Calculated properties

Co2AgCu (P3m1) by PBEsol → cell length a 2.595 angstrom, cell length c 25.36 angstrom
LaGe (lanthanum monogermanide) (P21/m) by r2SCAN → cell length a 4.627 angstrom, b 4.127 angstrom, cell length c 6.129 angstrom, D_calc 6.481 g cm⁻³, average nearest-neighbor distance 2.943 angstrom, mean Ge–neighbor distance (2 nearest neighbors) 2.711 angstrom
Na2CoSnO4 (P2/m), Sb(Sn) defect, on 1 of 4 sublattice sites by r2SCAN → cell length a 5.481 angstrom, b 3.114 angstrom, cell length c 5.660 angstrom, avg. dopant–NN distance (6 neighbors) 2.024 angstrom, ΔV_atom/V_atom 0.369 %
Y2CoS2Te2O14 (P-1), La(Y) defect, on 1 of 4 sublattice sites by r2SCAN → cell length a 5.319 angstrom, b 7.866 angstrom, cell length c 8.143 angstrom, avg. dopant–NN distance (8 neighbors) 2.511 angstrom, ΔV_atom/V_atom 2.606 %
CuBC4N4 (copper(I) tetracyanoborate) (P-43m), Ru(Cu) defect, on 1 of 4 sublattice sites by HSE06 → cell length a 5.472 angstrom, avg. dopant–NN distance (4 neighbors) 2.091 angstrom, ΔV_atom/V_atom 1.918 %
Heusler VCo2Ga, Ir(Co) defect, dopant: Ir, 12.5% by r2SCAN → cell length a 5.775 angstrom, avg. dopant–NN distance (8 neighbors) 2.552 angstrom, ΔV_atom/V_atom 3.037 %
Fr2AgF6 (Fm-3m), Hg(Ag) defect, on 1 of 4 sublattice sites by r2SCAN → cell length a 9.256 angstrom, avg. dopant–NN distance (6 neighbors) 2.143 angstrom, ΔV_atom/V_atom 0.594 %
Sc2In3GaN6 (Cm), O(N) defect (site 6 of 6), on 1 of 24 sublattice sites by r2SCAN → cell length a 10.15 angstrom, b 4.567 angstrom, cell length c 6.427 angstrom, avg. dopant–NN distance (6 neighbors) 2.332 angstrom, ΔV_atom/V_atom 0.653 %
Ta4N5 (I4/m), Ca(Ta) defect, dopant: Ca, 6.25% by r2SCAN → cell length a 6.913 angstrom, cell length c 4.267 angstrom, avg. dopant–NN distance (6 neighbors) 2.264 angstrom, ΔV_atom/V_atom 1.448 %
AgHg2TlS4 (I-42m) by r2SCAN → cell length a 5.940 angstrom, cell length c 11.74 angstrom
ordered Ta0.5Nb0.5SiP (P4mm) by r2SCAN → cell length a 3.426 angstrom, cell length c 7.735 angstrom
FeCo3Ni8 (P-31m) by r2SCAN → cell length a 4.271 angstrom, cell length c 8.088 angstrom
K3GeSe3 (C2/m) by r2SCAN → cell length a 9.088 angstrom, b 12.90 angstrom, cell length c 8.470 angstrom
Zr2Al2Si2C5 (R-3m), Ge(C) defect (4-fold site), on 1 of 15 sublattice sites by r2SCAN → cell length a 3.318 angstrom, cell length c 41.77 angstrom, avg. dopant–NN distance (4 neighbors) 2.282 angstrom, ΔV_atom/V_atom 5.211 %
TiHf5NbC7 (Cm), N(C) defect (site 2 of 7), on 1 of 21 sublattice sites by r2SCAN → cell length a 5.603 angstrom, b 3.235 angstrom, cell length c 18.54 angstrom, avg. dopant–NN distance (6 neighbors) 2.273 angstrom, ΔV_atom/V_atom -0.267 %
LaCoBN (P4/nmm) by r2SCAN → cell length a 3.720 angstrom, cell length c 7.376 angstrom
Hf2WIrO8 (Cmm2) by r2SCAN → cell length a 6.785 angstrom, b 6.806 angstrom, cell length c 6.150 angstrom, D_calc 10.07 g cm⁻³, average nearest-neighbor distance 2.001 angstrom, shortest nearest-neighbor distance 1.933 angstrom
L12 NbIr3, Co(Ir) defect, dopant: Co, 16.7% by r2SCAN → cell length a 3.863 angstrom, avg. dopant–NN distance (12 neighbors) 2.731 angstrom, ΔV_atom/V_atom -2.793 %
YTa2Ni9 (R-3m) by r2SCAN → cell length a 4.772 angstrom, cell length c 23.32 angstrom
BaRh2Zn (R3m) by r2SCAN → cell length a 4.403 angstrom, cell length c 16.60 angstrom
La6Zn17GaIn6 (C2) by r2SCAN → cell length a 13.91 angstrom, b 10.83 angstrom, cell length c 8.816 angstrom
SrCuSb (P4/nmm) by r2SCAN → cell length a 4.633 angstrom, cell length c 7.175 angstrom, D_calc 5.886 g cm⁻³, average nearest-neighbor distance 2.899 angstrom, mean Sb–neighbor distance (4 nearest neighbors) 2.757 angstrom
MgNiP (P63/mmc), B substituting for P, 1 in 8 by r2SCAN → cell length a 3.693 angstrom, cell length c 7.378 angstrom, avg. dopant–NN distance (3 neighbors) 1.983 angstrom, ΔV_atom/V_atom -2.175 %
alpha-GeSe (Pnma) by r2SCAN+rVV10 → cell length a 11.00 angstrom, b 3.795 angstrom, cell length c 4.563 angstrom; vs experimental value: a = 10.84 Å (orthorhombic layered alpha phase, powder, Pnma setting, X-ray diffraction reference card, on the paper's own axes)